Computed values

Compound, Symmetry, Functional, Remark, Result, experimental value
orthorhombic VFeP, "Pnma, no. 62", DFT (r2SCAN), -, max. atomic moment 0.66 μB; magnetization 0.00 T; modulus of the electron spin polarization P(E_F) 0.00 %; ferromagnetic stabilization energy relative to the lowest competing magnetic order -7 meV per magnetic atom, -
PdCrTiO6, P42nm, r²SCAN+U, -, max. atomic moment 1.77 μB; magnetization 0.25 T; ferromagnetic stabilization energy relative to the lowest competing magnetic order 2 meV per magnetic atom, -
orthorhombic HoFe6Al6, "Immm, no. 71", DFT (r2SCAN), 4f moments left out; the magnetic order is undecided, max. atomic moment 2.33 μB; magnetization 0.77 T; modulus of the electron spin polarization P(E_F) 0.00 %; ferromagnetic stabilization energy relative to the lowest competing magnetic order 3.4 meV per magnetic atom, "HoFe6Al6 (alloy, I4/mmm): saturation moment per atom 0 μB (4.2 K, magnetization)"
triclinic Y2CuGe4O12, "P-1, no. 2", hybrid DFT (HSE06), the magnetic order is undecided, max. atomic moment 0.78 μB; magnetization 0.05 T; ferromagnetic stabilization energy relative to the lowest competing magnetic order 0.0 meV per magnetic atom, -
rhombohedral LiUO3, "R3c, no. 161", DFT (r2SCAN), -, max. atomic moment 0.92 μB; magnetization 0.00 T; ferromagnetic stabilization energy relative to the lowest competing magnetic order -7 meV per magnetic atom, -
tetragonal Ra2CuTeO6, "I4/mmm, no. 139", r²SCANh, -, max. atomic moment 0.73 μB; magnetization 0.00 T; ferromagnetic stabilization energy relative to the lowest competing magnetic order -24 meV per magnetic atom, -
monoclinic Y2MnFeO6, "P2_1/c, no. 14", DFT (r2SCAN), -, max. atomic moment 3.83 μB; magnetization 0.41 T; ferromagnetic stabilization energy relative to the lowest competing magnetic order -106 meV per magnetic atom, -
CaCo3Si2, Imma, DFT (r2SCAN), -, max. atomic moment 0.94 μB; magnetization 0.00 T; modulus of the electron spin polarization P(E_F) 0.00 %; ferromagnetic stabilization energy relative to the lowest competing magnetic order -25 meV per magnetic atom, -